Simulation summary

| Formula | Space group | System | Theory | Formation energy [eV per atom] | experimental value |
|---|---|---|---|---|---|
| triclinic La4SSe7 | P1 | - | r2SCAN+D4 | -2.06 | - |
| rhombohedral Ga4HgP4Se | R3m | - | HSE06+D3 | -0.44 | - |
| NaCl-type lanthanum monosulphide | - | - | r2SCAN+rVV10 | -2.47 | formation enthalpy = -456 kJ/mol (298 K) |
| tetragonal Nb54O | P4/mmm | no spin | r²SCAN | -0.08 | - |
| monoclinic AsBi4O18Si5 | Pm | - | HSE | -2.08 | - |
| xifengite (Fe5Si3) | - | - | r2SCAN+rVV10 | -0.26 | formation enthalpy = -245 kJ/mol (298 K) |
| tetragonal Nb8O11Sr2 | I4/mmm | - | GGA-PBEsol | -2.38 | - |
| PdAu3 | I4/mmm | - | r2SCAN+rVV10 | -0.09 | PdAu3 (alloy, Fm-3m): formation enthalpy = -32 kJ/mol (298 K, direct reaction calorimetry) |
| triclinic Ag8Cd3Ga8HgS32Zn12 | P1 | - | r2SCANh | -0.80 | - |
| monoclinic Cu3S36Ta22 | Cm | - | r²SCAN | -1.13 | - |
| orthorhombic hafnium disilicide (HfSi2) | Fddd | - | r²SCAN | -0.48 | - |
| Mg2Ag3 | I4/mmm | - | r²SCAN | -0.17 | - |